compound; space group; system; observed; method; remark; result
LiPdGa₂; Fm-3m, #225; at 10 GPa; -; LDA; without LO-TO splitting; ω_max(Γ) 409 cm-1
Li2TaNbO6; R3; at 10 GPa; -; PBE; -; hole effective mass (harmonic mean over directions) 1.671 m_0
zinc-blende tin antimonide; -; -; -; PBE; -; ΔE_f 0.18 eV atom⁻¹
Al₂NP; P3m1, #156; at 15 GPa; -; LDA; without LO-TO splitting; ω_max(Γ) 727 cm-1
manganese silicon nitride; Cm, #8; -4.5% uniaxial strain along [001]; -; PBE; -; highest spin moment of any atom 1.701 Bohr magnetons
VSnS4; P3m1; -; -; LDA; -; highest spin moment of any atom 0.994 Bohr magnetons
Y₃Ir₂Ga₂Sb₂; C2/m, #12; +1.5% uniaxial strain along [001]; -; PBEsol; -; mean atomic volume 20.5 A^3/atom
wurtzite ZnO; P63mc; -; C44 = 42.5 GPa (at room temperature, on a single crystal), Poisson's ratio = 0.357 (zincite, polycrystal, 298 K, 99% dense, ultrasonic interferometry), longitudinal speed of sound = 5.96 km/s (Voigt-Reuss-Hill average of measured elastic constants), transverse speed of sound = 2945 m/s (single crystal, thickness shear mode), Debye temperature = 416 K (wurtzite, extrapolated to 0 K); PET-OMat-S (machine-learned potential); -; "elastic stiffness constant C44 41.28 GPa; Poisson's ratio (Voigt–Reuss–Hill average) 0.342; longitudinal acoustic velocity (polycrystalline average) 5.778 km s⁻¹; isotropic aggregate V_S 2.829 km s⁻¹; elastic-constant Debye temperature T_D 408.6 K"
Ag₃CuCl₂Br₂; R-3m, #166; -; -; GFN1-xTB (tight binding); doubtful; hole effective mass (harmonic mean over directions) 3.799 m_0
Ge2SiN4; Imma; +3.6% shear strain between [001] and [100]; -; LDA; -; calculated direct band gap 2.212 eV
GaAl₂Sb₃; Cc, #9; -; -; PBEsol; doubtful; electron effective mass m* 0.15 m_0
Ti₂NbVN₄; C2/m, #12; +1.6% biaxial strain in the (100) plane; -; PBE; -; N(E) within ~0.2 eV of E_F 0.478 states/eV per atom
InGaAl2O6; R3; +4.5% uniaxial strain along [1-100], other dimensions held; -; HSE06@PBE; -; calculated direct band gap 4.219 eV
CoNi₂B₃; C2/m, #12; -; -; BLYP; -; ΔE_f -0.19 eV atom⁻¹
InYbAl₂O₆; P-3m1, #164; at 10 GPa; -; PBEsol; -; "lattice constant a 3.260 Å; c-axis length 11.49 Å; crystal density 6.876 g/cm^3; ⟨d_NN⟩ 1.900 Å; avg. NN distance at the In site (6 neighbors) 2.154 Å"
InGaAl₂N₄; Cm, #8; -; -; PET-MAD-S 1.6 (machine-learned potential); -; mean atomic volume 11.9 A^3/atom
W₅Re₁₂Mn₁₂; R3m, #160; -; -; PBE; -; highest spin moment of any atom 1.490 Bohr magnetons
Nb₄SiCN₂; C2/m, #12; +3% biaxial strain in the (001) plane; -; PBE; -; mean atomic volume 14.2 A^3/atom
Ti₂SiO₆; C2, #5; -2% uniaxial strain along [001]; -; rigid-ion Morse (force field); -; "strain energy E_s 0.733 meV atom⁻¹; uniaxial stress (tension positive) -0.687 GPa"
GeSc₂Te₄; -; atomically thin sheet; -; PBEsol; -; "⟨d_NN⟩ 2.823 Å; thickness between the outermost atoms 10.72 Å; lattice constant a 4.021 Å; avg. NN distance at the Sc site (6 neighbors) 2.897 Å"
hafnium germanate; Cmmm, #65; on the lattice of TiGeO4; -; PBEsol; -; "⟨d_NN⟩ 1.875 Å; avg. NN distance at the Hf site (6 neighbors) 2.000 Å"
GaIn5N6; P-6m2; -; -; HSE06; -; calculated direct band gap 1.136 eV
FeCo₇; Fmmm, #69; -2% biaxial strain in the (010) plane; -; PBE; -; "N(E) within ~0.2 eV of E_F 1.074 states/eV per atom; spin polarization near E_F -71.41 %; highest spin moment of any atom 2.640 Bohr magnetons; strain energy E_s 7.656 meV atom⁻¹; average in-plane stress (tensile positive) -5.539 GPa"
lead tin fluoride; C222₁, #20; -; PbSnF4 (fluorite, Fm-3m): band gap = 3.5 eV (quenched to room temperature); LDA; -; calculated energy gap 3.07 eV
Mg₄Zn₃O₇; Imm2, #44; -; -; PBE; -; "lattice constant a 3.035 Å; b lattice parameter 4.283 Å; c-axis length 21.22 Å; crystal density 4.878 g/cm^3; ⟨d_NN⟩ 2.129 Å; minimum first-shell distance around O 2.111 Å"
MgCu₂Se₂; P-4m2, #115; +1% uniaxial strain along [100]; -; PET-MAD-S 1.6 (machine-learned potential); -; mean atomic volume 19.6 A^3/atom
rutile hafnium oxide; -; -; HfO2 (monoclinic, P21/c): band gap = 5.8 eV; LDA; -; calculated energy gap 3.76 eV
WP2; Cmc21; +2.4% uniaxial strain along [100], other dimensions held; -; LDA; doubtful; strain energy E_s 8.547 meV atom⁻¹
In₈TeSeS₆; Cm, #8; -0.5% biaxial strain in the (010) plane; -; PBE; -; "lattice constant a 10.00 Å; b lattice parameter 8.177 Å; c-axis length 11.81 Å; crystal density 4.958 g/cm^3; ⟨d_NN⟩ 2.577 Å; minimum first-shell distance around Se 2.666 Å"
BaSrHfZrO₆; F-43m, #216; +2% biaxial strain in the (001) plane; -; PBE; -; "strain energy E_s 11.60 meV atom⁻¹; average in-plane stress (tensile positive) 6.332 GPa"
titanium orthosilicate; P2, #3; -; -; SevenNet-l3i5 (machine-learned potential); -; incompressibility 60 GPa
chalcopyrite silver gallium sulfide; -; -; a = 5.755 Å, density = 4.58 g/cm³; PBE; -; "lattice constant a 5.772 Å; c-axis length 10.62 Å; crystal density 4.540 g/cm^3; ⟨d_NN⟩ 2.378 Å; minimum first-shell distance around Ag 2.563 Å; longest Ag bond length in the first coordination shell 2.563 Å"